Simulation summary

When SrCu₂O₂ (I4₁/amd, tetragonal) is calculated with r2SCAN, the ε∞ (r2SCAN) is 5.56.

We ran r2SCAN on LaAlH₆ (R3̄m, rhombohedral) and found that its ε∞ (r2SCAN) is 5.57.

We ran r2SCAN on Ba₂AlSbO₆ (Fm3̄m, cubic) and found that its ε∞ (r2SCAN) is 4.07.

When hexagonal KLiSO₄ is calculated with r2SCAN, the ε∞ (r2SCAN) is 2.19.

We ran r2SCAN on pyrochlore Hg₂Nb₂O₇ and found that its ε∞ (r2SCAN) is 6.91.

When KIrS₂ (R3̄m, rhombohedral) is calculated with r2SCAN, the ε∞ (r2SCAN) is 7.84.

We ran r2SCAN on Ca₂CuZn₂P₃ (P6₃/mmc, hexagonal) and found that its ε∞ (r2SCAN) is 10.30.

When Hf₂TeO₆ (P2₁/c, monoclinic) is calculated with r2SCAN, the ε∞ (r2SCAN) is 4.75.

When Li₃NbO₄ (Pmn2₁, orthorhombic) is calculated with r2SCAN, the ε∞ (r2SCAN) is 3.03.

When K₂NiSe₂ (Immm, orthorhombic) is calculated with r2SCAN, the ε∞ (r2SCAN) is 5.73.

When K₂LaClF₄ (P4/mmm, tetragonal) is calculated with r2SCAN, the ε∞ (r2SCAN) is 2.31.

We ran r2SCAN on AlP₃O₉ (R32, rhombohedral) and found that its ε∞ (r2SCAN) is 2.08.

We ran r2SCAN on Rb₂SiBrF₅ (I4mm, tetragonal) and found that its ε∞ (r2SCAN) is 2.19.

We ran r2SCAN on ZrS₃ (P2₁/m, monoclinic) and found that its ε∞ (r2SCAN) is 6.83.

We ran r2SCAN on Sr₃SiH₂ (Pnma, orthorhombic) and found that its ε∞ (r2SCAN) is 10.10.

When ordered Cs₀.₂₅Rb₀.₇₅Cl (Im3̄m, cubic) is calculated with r2SCAN, the ε∞ (r2SCAN) is 2.63.

We ran r2SCAN on w-BN (P63mc) and found that its ε∞ (r2SCAN) is 4.46. Experimentally, BN (F-43m) has an electronic permittivity of 4.46.

We ran r2SCAN on chalcopyrite LiGaTe₂ (I4̄2d, tetragonal) and found that its ε∞ (r2SCAN) is 6.63.

We ran r2SCAN on Pb₂La₂O₇ (Imma, orthorhombic) and found that its ε∞ (r2SCAN) is 5.33.

When Rb₂LiVO₄ (Cmc2₁, orthorhombic) is calculated with r2SCAN, the ε∞ (r2SCAN) is 2.77.

We ran r2SCAN on BaZnS₂ (P3m1, trigonal) and found that its ε∞ (r2SCAN) is 5.33.

We ran r2SCAN on RbKO (Pnma) and found that its ε∞ (r2SCAN) is 3.20.

When ThTi2O6 (C2/m) is calculated with r2SCAN, the ε∞ (r2SCAN) is 5.05.

We ran r2SCAN on BaCd(N₃)₄ (I4̄2m, tetragonal) and found that its ε∞ (r2SCAN) is 2.33.

We ran r2SCAN on Sr2Br3 (P63mc) and found that its ε∞ (r2SCAN) is 4.94.

When RbSnBr₃ (R3c, rhombohedral) is calculated with r2SCAN, the ε∞ (r2SCAN) is 4.19.

When Ba₂AgReO₆ (Fm3̄m, cubic) is calculated with r2SCAN, the ε∞ (r2SCAN) is 5.10.

When BaB2O4 (P212121) is calculated with r2SCAN, the ε∞ (r2SCAN) is 2.97.

We ran r2SCAN on BaZnOTe (P6₃mc, hexagonal) and found that its ε∞ (r2SCAN) is 5.54.

We ran r2SCAN on K₂Ga₂GeAs₄ (Ibam, orthorhombic) and found that its ε∞ (r2SCAN) is 7.83.

When SbF₃ (R3̄, rhombohedral) is calculated with r2SCAN, the ε∞ (r2SCAN) is 2.54.

When Al₂SiO₄F₂ (Fdd2, orthorhombic) is calculated with r2SCAN, the ε∞ (r2SCAN) is 2.55.